First-principles data

crystal & space group & case & method & remark & result & measured \\
\hline
MgAl$_2$H$_8$ & - & two-dimensional crystal, in-plane ε$_{xx}$ = ε$_{yy}$ = +1% & WC & - & computed band gap 4.51 eV & - \\
Cr4AlSnC2 & P-6m2 & -2.4% biaxial strain in the (0001) plane & PBE+D2 & - & total magnetic moment per atom 0.08 μB per atom & - \\
monoclinic Co$_2$Ni$_5$Al$_7$ & P2/m & - & MACE-MPA-0 (machine-learned potential) & - & enthalpy of formation -0.64 eV atom⁻¹ & - \\
Ti5SiN8 & F-43m & +2% biaxial strain in the (001) plane & DFT (PBE) & - & direction-averaged hole mass m$_h$ (harmonic mean) 0.583 m_e; E$_{strain}$ 9.437 meV/atom; ⟨σ$_∥$⟩ (tension positive) 7.116 GPa & - \\
L12 LiAl$_3$ & - & +0.75% uniaxial deformation along [111] & CHGNet 0.3.0 (machine-learned potential) & without LO-TO splitting & highest phonon wavenumber at q = 0 (without LO–TO splitting) 332 cm-1 & - \\
Hf$_2$CSn MAX phase & - & - & r2SCAN meta-GGA & - & atomic volume 17.3 A^3/atom & - \\
hexagonal Nd$_2$Au$_2$GaBi & P$\bar{6}$m2 & - & PET-OMat-S (machine-learned potential) & - & atomic volume 25.1 A^3/atom & - \\
orthorhombic SnGeSi$_4$ & Imm2 & - & DFT (PBEsol) & doubtful: the gap is so narrow that the bands may be inverted & direction-averaged hole mass m$_h$ (harmonic mean) 0.153 m_e & - \\
rhombohedral MgAl$_2$HfO$_6$ & R32 & - & DFT-LDA & - & effective mass of electrons 0.48 m_e & - \\
trigonal In$_2$AlP$_2$Sb & P3m1 & - & DFT (PBE) & doubtful & DOS within ~0.2 eV of E$_F$ 0.037 states/eV per atom & - \\
4H-Cu & P63/mmc & - & DFT (PBEsol) & - & atomic volume 11.3 A^3/atom & Cu (Fm-3m): volume 11.81 Å³/atom (diffraction) \\
tetragonal Mo$_2$RuCo & P4/mmm & - & r2SCAN meta-GGA & - & atomic volume 13.6 A^3/atom & - \\